Simulation summary

## Co₅AlCu in I4mm, no. 107, (001) in-plane biaxial strain of +0.8%
EAM (force field) results
remark: doubtful: it relaxed to a cell whose proportions differ from the given one's by over 8%
volume: 12.0 Å³ per atom

## InAl₃As₃P in Amm2, no. 38
HSE06 results
volume: 23.5 Å³ per atom

## Al₂NP in Cm, no. 8
r²SCAN results
volume: 14.7 Å³ per atom

## NaAgZnSnS₄ in I4̄, no. 82, (100) in-plane biaxial strain of +3%
PBEsol results
volume: 23.4 Å³ per atom

## SnPd3Te6 in R3m
MACE-MPA-0 (machine-learned potential) results
volume: 25.6 Å³ per atom

## pyrochlore KTaO₃
r²SCAN results
volume: 14.9 Å³ per atom
observed: KTaO3 (Pm-3m): volume 12.69 Å³/atom (298 K, diffraction)

## CoCuO4 in I41md, at 12 GPa
PBEsol results
volume: 8.5 Å³ per atom

## Y₂Ag₅Si₂ in P4/mmm, no. 123
vdW-DF-cx results
volume: 18.9 Å³ per atom

## CoRuAl6 in R3m
PBEsol results
volume: 14.6 Å³ per atom

## Pb₃CdTe₄ in R3̄m, no. 166
PET-MAD-S 1.6 (machine-learned potential) results
volume: 33.3 Å³ per atom

## CBr₃F₃Ge in C2/m, no. 12, at 3 GPa
HSE06+D3 results
volume: 20.5 Å³ per atom

## ZnIn₃AsTe₄ in P1, no. 1
r²SCAN results
volume: 33.1 Å³ per atom

## ullmannite-type IrBiSe
PBEsol results
volume: 20.8 Å³ per atom

## Zr2Co3Ni in R-3m
r²SCAN results
volume: 13.4 Å³ per atom

## Ca₂Rh in I4/mmm, no. 139
r²SCAN results
volume: 27.0 Å³ per atom

## NiAg₂Sn₄ in C2/m, no. 12
r²SCAN results
volume: 21.5 Å³ per atom

## Ba2In2O5 in Ima2
PBEsol results
volume: 16.9 Å³ per atom
observed: volume 16.97 Å³/atom (diffraction)

## YAlCO in P63mc
SevenNet-l3i5 (machine-learned potential) results
volume: 13.5 Å³ per atom

## MnTiSb₂ in P3̄m1, no. 164, parallel spins
LDA results
volume: 19.5 Å³ per atom

## MgMnRhPt in F4̄3m, no. 216
rMS-RPBEl results
volume: 14.7 Å³ per atom

## BaSrZrTiO6 in F-43m, +3% uniaxial strain along [001]
rev-vdW-DF2 results
volume: 13.9 Å³ per atom

## Mg₂ZnAs₂ in Ibam, no. 72
PBEsol results
volume: 19.5 Å³ per atom

## YGa₃N₄ in Pmm2, no. 25
PBEsol results
volume: 12.8 Å³ per atom

## Ga₄In₃P₅As₂ in R3m, no. 160, (0001) in-plane biaxial strain of -3%
r²SCAN results
volume: 22.2 Å³ per atom